Calculated properties

Q: What does r²SCAN give for LiSi4C2N3 in Cmc21?
A: The calculated minimum vertical gap between the valence and conduction bands is 2.36 eV.

Task: estimate the r²SCAN+U result for KTl2FeF6 in C2/m.
Answer: calculated minimum vertical gap between the valence and conduction bands 3.63 eV

Q: What does r²SCAN+U give for Lu2CoTcO6 in P21/m?
A: The calculated minimum vertical gap between the valence and conduction bands is 1.75 eV.

Q: What does r²SCAN+U give for Cs2Co3F12 in C2/m?
A: The calculated minimum vertical gap between the valence and conduction bands is 1.46 eV.

Q: What does HSE give for LiBeAs in P63mc?
A: The calculated minimum vertical gap between the valence and conduction bands is 2.48 eV.

Task: estimate the HSE result for indium monoselenide in Iba2.
Answer: calculated minimum vertical gap between the valence and conduction bands 1.71 eV
As measured, InSe (layered) has a smallest direct gap of 1.42 eV (optical).

Task: estimate the r²SCAN+rVV10 result for europium borate in R3m.
Answer: calculated minimum vertical gap between the valence and conduction bands 0.36 eV

Q: What does HSE give for SrCa(CO3)2 in P21?
A: The calculated minimum vertical gap between the valence and conduction bands is 7.06 eV.

Q: What does HSE give for LiHgO in I4/mmm?
A: The calculated minimum vertical gap between the valence and conduction bands is 2.54 eV.

Q: What does HSE give for HfMoO4(SeO3) in P3?
A: The calculated minimum vertical gap between the valence and conduction bands is 5.41 eV.

Task: estimate the HSEsol result for cesium platinum iodide in Fm-3m.
Answer: calculated minimum vertical gap between the valence and conduction bands 1.28 eV, calculated fundamental gap including spin–orbit effects 1.13 eV, crystallographic density D_x 5.55 g/cm3 and energy relative to competing phases -70 meV per atom
In experiments on it, the optical gap is 1.3 eV (powder, UV-vis-NIR with integrating sphere) and the band gap is 1.3 eV (powder, experimental gap).

Q: What does r²SCAN+rVV10 give for NaMn(OH)4 in P-1?
A: The calculated minimum vertical gap between the valence and conduction bands is 1.97 eV.

Q: What does HSE give for BaAg2Te2 in I4/mmm?
A: The calculated minimum vertical gap between the valence and conduction bands is 1.54 eV.

Q: What does HSE give for LaIrH6 in R-3m?
A: The calculated minimum vertical gap between the valence and conduction bands is 3.30 eV.

Q: What does HSE give for Ga3IrSe3 in R3m?
A: The calculated minimum vertical gap between the valence and conduction bands is 1.94 eV.

Task: estimate the HSE result for Be3WN4 in Pmn21.
Answer: calculated minimum vertical gap between the valence and conduction bands 4.48 eV